Calculations on Y3CuSnS7 in P6_3 with r2SCAN yield a n (E ⊥ c) of 2.664 and a refractive index nc (E ∥ c) of 2.648.
With r2SCAN, we obtain for Cu3GaAl2Se6 in C2 a refractive index n for polarisation along θ = 1° from z, φ = 180° from x of 2.772, a nb of 2.773 and a refractive index n for polarisation along θ = 89° from z, φ = 0° from x of 2.779.
Calculations on Y3WO6(BO3) in P6_3 with r2SCAN yield a n (E ⊥ c) of 2.013 and a refractive index nc (E ∥ c) of 2.041.
Calculations on WMoS4 in P-6m2 with r2SCAN and r2SCAN+rVV10 yield a n (E ⊥ c) of 3.731 and a refractive index nc (E ∥ c) of 2.367.
Calculations on Te2SeO7 in Pmn2_1 with r2SCAN and r2SCAN+rVV10 yield a refractive index for light polarized along the a axis of 1.986, a nb of 2.011 and a refractive index nc (E ∥ c) of 2.009.
With r2SCAN and r2SCAN+rVV10, we obtain for Mg3HgSe4 in Pmn2_1 a refractive index for light polarized along the a axis of 2.281, a nb of 2.254 and a refractive index nc (E ∥ c) of 2.285.
With r2SCAN, we obtain for Ba6AsP3 in R3 a n (E ⊥ c) of 2.522 and a refractive index nc (E ∥ c) of 2.690.
With r2SCAN, we obtain for YCuTe2 in P3m1 a n (E ⊥ c) of 3.294 and a refractive index nc (E ∥ c) of 3.266.
With r2SCAN, we obtain for MgGa2SnAs4 in I-42m a n (E ⊥ c) of 3.304 and a refractive index nc (E ∥ c) of 3.350.
With r2SCAN, we obtain for Zn2SnSiN4 in I-4 a n (E ⊥ c) of 2.383 and a refractive index nc (E ∥ c) of 2.390.
Calculations on CaAu2SnSe4 in I222 with r2SCAN and r2SCAN+rVV10 yield a refractive index for light polarized along the a axis of 2.904, a nb of 2.466 and a refractive index nc (E ∥ c) of 2.669.
With r2SCAN and r2SCAN+rVV10, we obtain for BN in Fmm2 a refractive index for light polarized along the a axis of 2.110, a nb of 1.617 and a refractive index nc (E ∥ c) of 2.117. In the lab, BN (P63/mmc) shows a refractive index of 1.5364 (single crystal, at 589 nm, along c, imaging spectroscopic ellipsometry). In the lab, BN (hexagonal, P63/mmc) shows a refractive index of 2.2 (in the basal plane, nominally at 540-590 nm).
With r2SCAN and r2SCAN+rVV10, we obtain for MoS2 in P-6m2 a n (E ⊥ c) of 3.652 and a refractive index nc (E ∥ c) of 2.018. When MoS2 (2H, P63/mmc) is measured, the refractive index is 4.52 (single crystal, in the basal plane, 77 K, long-wavelength limit, n-type). When MoS2 (hexagonal, P63/mmc) is measured, the refractive index is 4.7 (at 589 nm, single value for anisotropic crystal).
With r2SCAN and r2SCAN+rVV10, we obtain for ScInSe3 in Cmc2_1 a refractive index for light polarized along the a axis of 3.046, a nb of 2.472 and a refractive index nc (E ∥ c) of 2.994.
Calculations on 3R-MoSe2 with r2SCAN yield a n (E ⊥ c) of 4.009 and a refractive index nc (E ∥ c) of 2.621. In experiments on MoSe2 (2H, P63/mmc), the refractive index is 4.22 (single crystal, in the basal plane, 77 K, long-wavelength limit, n-type). In experiments on MoSe2 (P63/mmc), the refractive index is 4.22.
Calculations on Ba3Sc2TeO9 in P6_3mc with r2SCAN yield a n (E ⊥ c) of 1.996 and a refractive index nc (E ∥ c) of 1.984.